Calculated properties

monoclinic PtTiZr2Si4 (Pm), (100) biaxial strain, ε = -1% by CHGNet 0.3.0 (machine-learned potential) -> average volume per atom 16 Å^3/atom
trigonal ordered InSe0.5S0.5 (P-3m1) by MACE-MPA-0+D3(BJ) (machine-learned potential) -> average volume per atom 29 Å^3/atom
cubic cesium lead trichloride by SevenNet-0 (machine-learned potential) -> average volume per atom 38 Å^3/atom; vs observed: volume = 35.22 Å³/atom (diffraction)
cubic Co2W (Fd-3m) by SevenNet-0 (machine-learned potential) -> average volume per atom 12 Å^3/atom
Ti2WGe6 (C222), -1.5% biaxial strain in the (001) plane by DFT-PBEsol -> average volume per atom 15 Å^3/atom
MoFeNi2P2 (Amm2) by SevenNet-0 (machine-learned potential) -> average volume per atom 12 Å^3/atom
rhombohedral Ga2Fe15Eu2B3 (R-3m) by PBE+U -> average volume per atom 13 Å^3/atom
tetragonal ordered PbZr0.5Ti0.5O2S (I4mm) by MACE-MPA-0 (machine-learned potential) -> average volume per atom 18 Å^3/atom
HfZrSiO6 (P3m1) by SevenNet-0 (machine-learned potential) -> average volume per atom 10 Å^3/atom
wurtzite zinc(II) sulfide, [0001] axis strained uniaxially by +0.5% by DFT-PBEsol -> average volume per atom 19 Å^3/atom; vs observed: unstrained ZnS (P63mc): volume = 19.81 Å³/atom (diffraction)
orthorhombic BiNiRbF6 (Imma) by PBE+U -> average volume per atom 19 Å^3/atom
monoclinic ordered InP0.5As0.5 (Cm) by PBE+D3(BJ) -> average volume per atom 27 Å^3/atom